* ordered Ge0.625Sn0.375 in P3m1: PBE+SOC electronic density of states near the Fermi level (within about 0.2 eV) 0.050 states/eV per atom
* Co9Mo in P-6m2, under biaxial strain of +1.6% in the (0001) plane: r2SCAN meta-GGA electronic density of states near the Fermi level (within about 0.2 eV) 0.900 states/eV per atom, spin polarization near the Fermi level -56.54 %, highest spin magnetic moment among all atomic sites 1.944 μ_B, strain energy E_s 7.721 meV/atom, half-trace of the in-plane stress tensor (compression negative) 6.683 GPa
* TiZrHfN3 in P3m1, under biaxial strain of -2.4% in the (0001) plane: DFT (PBEsol) electronic density of states near the Fermi level (within about 0.2 eV) 0.329 states/eV per atom, strain energy E_s 19.12 meV/atom, half-trace of the in-plane stress tensor (compression negative) -12.21 GPa
* Co6TaTi in P4/mmm, under biaxial strain of +4.5% in the (100) plane: DFT (PBE) electronic density of states near the Fermi level (within about 0.2 eV) 1.058 states/eV per atom, spin polarization near the Fermi level -76.13 %, highest spin magnetic moment among all atomic sites 1.208 μ_B, strain energy E_s 30.23 meV/atom, half-trace of the in-plane stress tensor (compression negative) 8.414 GPa
* Pd3NiGe2Si2 in Pm, +1% biaxial strain in the (001) plane: DFT (PBEsol) electronic density of states near the Fermi level (within about 0.2 eV) 0.257 states/eV per atom, strain energy E_s 1.925 meV/atom, half-trace of the in-plane stress tensor (compression negative) 2.152 GPa
* BaCu2GeO4 in P-3m1: DFT (PBE) electronic density of states near the Fermi level (within about 0.2 eV) 0.652 states/eV per atom, spin polarization near the Fermi level -52.09 %, highest spin magnetic moment among all atomic sites 0.136 μ_B
* AlGaCoPd in P4mm, at 2 GPa: DFT (PBEsol) electronic density of states near the Fermi level (within about 0.2 eV) 0.458 states/eV per atom, average v_F 5.214 10⁵ m/s, spin polarization near the Fermi level 12.68 %, highest spin magnetic moment among all atomic sites 0.470 μ_B
* PdIn in Pm-3m, at 7.5 GPa: DFT (PBEsol) electronic density of states near the Fermi level (within about 0.2 eV) 0.320 states/eV per atom, average v_F 11.11 10⁵ m/s, melting temperature 1741 K; vs experiment: PdIn (Pm-3m) at ambient pressure: melting point 1558 K
* PdNi3Ge4 in Pm, -2.4% biaxial strain in the (010) plane, other dimensions held: optB86b-vdW electronic density of states near the Fermi level (within about 0.2 eV) 0.268 states/eV per atom
* AgSbF2Br2 in P4mm: PBE+D3(BJ) electronic density of states near the Fermi level (within about 0.2 eV) 0.090 states/eV per atom
* IrPt2PdSi4 in Pm: DFT-LDA electronic density of states near the Fermi level (within about 0.2 eV) 0.251 states/eV per atom
* ordered ReS1.5Se0.5, free-standing 2D crystal, with the lattice vectors of W2S3Se: WC electronic density of states near the Fermi level (within about 0.2 eV) 0.353 states/eV per atom
* Bi2Sn6AuPd in P2: rev-vdW-DF2 (remark: doubtful) electronic density of states near the Fermi level (within about 0.2 eV) 0.376 states/eV per atom
* NbPtSi in F-43m, at 16 GPa: r2SCAN meta-GGA electronic density of states near the Fermi level (within about 0.2 eV) 1.225 states/eV per atom, average v_F 2.508 10⁵ m/s
* Ta6CN2 in P312, uniaxial strain ∥ [0001]: +2.4%: LAK electronic density of states near the Fermi level (within about 0.2 eV) 0.279 states/eV per atom
* CoNiGeSi in Pmm2: r2SCAN meta-GGA electronic density of states near the Fermi level (within about 0.2 eV) 0.518 states/eV per atom, average v_F 3.125 10⁵ m/s